First-principles data

When ordered GaI0.5Br1.5 (Cm, monoclinic) is calculated with HSE06+D3(BJ), the electron effective mass m* is 0.37 mₑ.
We ran HISS on RbMg4SbBi2 (P4/mmm, tetragonal) (in the unit cell of CsMg4SbBi2) and found that its calculated minimum direct band gap is 1.618 eV.
When ordered Ba0.25Sr0.75ZnIn (Pm, monoclinic) is calculated with HSE06 hybrid DFT, the electronic DOS in a window of about ±0.4 eV centered on the Fermi energy is 0.448 states/eV per atom.
We ran MACE-MPA-0 (machine-learned potential) on V3C2 (R-3c) and found that its lowest zone-center optical phonon frequency (negative if imaginary) is 172.9 cm^-1.
We ran HSE06 hybrid DFT on TaRu2Al (I-4m2, tetragonal) and found that its ΔH_f is -0.53 eV/atom.
We ran DD-RSH-CAM on 3R-CuAlO2 (uniaxial strain ∥ [11-20]: +1.6%) and found that its calculated band-gap energy is 4.40 eV.
We ran r2SCAN+D3(BJ) on Hf2SnS6 (C2/m) and found that its calculated band-gap energy is 1.03 eV.
We ran r2SCAN meta-GGA on LaPtNiAl (R3m, rhombohedral) and found that its average volume per atom is 19.8 Å^3/atom.
When Cs2PbF6 (P-3m1, trigonal) (P = 6 GPa) is calculated with AM05, the calculated minimum direct band gap is 3.922 eV.
When BaPtSi3 (I4mm, tetragonal) is calculated with r2SCAN+SOC, the average volume per atom is 19.7 Å^3/atom.
When AlLaZnIn2 (I4mm, tetragonal) is calculated with SevenNet-0 (machine-learned potential), the average volume per atom is 23.8 Å^3/atom.
When Sr4ZnCdBi4 (Cm) (+3.6% biaxial strain in the (001) plane, other dimensions held) is calculated with r2SCAN+rVV10, the E_strain is 23.81 meV/atom and the mean biaxial stress (tension positive) is 2.844 GPa.
We ran PET-OMAD-S (machine-learned potential) on BaAl2C2 (P-3m1, trigonal) and found that its ΔH_f is 0.01 eV/atom.
When LiYRhAs (F-43m, cubic) is calculated with DFT-LDA, the ΔH_f is -0.84 eV/atom.
We ran rMS-RPBEl on TiSe (P63/mmc, hexagonal) (uniaxial strain ∥ [0001]: +1%) and found that its average volume per atom is 17.2 Å^3/atom. In experiments on unstrained TiSe (P63/mmc), the volume is 17.06 Å³/atom (diffraction).
We ran HSE06 hybrid DFT on BeZnTeS (Cm, monoclinic) and found that its calculated band-gap energy is 2.59 eV.
We ran DFT (PBEsol) on L12 ZrPt3 and found that its K_0 is 253 GPa.
When Na2LiInCl6 (R3, rhombohedral) is calculated with r2SCAN meta-GGA, the electron effective mass m* is 0.89 mₑ.
When Al2PbBr6 (R3) is calculated with HSE06+D3, the average volume per atom is 35.7 Å^3/atom.
When YScAg2 (P4/mmm, tetragonal) is calculated with DFT (PBEsol), the calculated band-gap energy is 0.00 eV.
We ran MACE-MPA-0 (machine-learned potential) on ScCdNi4 (F-43m, cubic) (ε = +2% along [001], all other strain components zero) and found that its lowest zone-center optical phonon frequency (negative if imaginary) is 110.6 cm^-1.
We ran optB88-vdW on CoNi3Pd2 (P2/m) and found that its net magnetic moment μ is 0.72 Bohr magnetons per atom.
We ran r2SCAN meta-GGA on Sc2InYN4 (Cm, monoclinic) and found that its ΔH_f is -1.56 eV/atom.
When PbHgZn2S4 (R3m, rhombohedral) (in the unit cell of CdHgZn2S4) is calculated with DD-RSH-CAM+SOC, the calculated band-gap energy is 1.95 eV.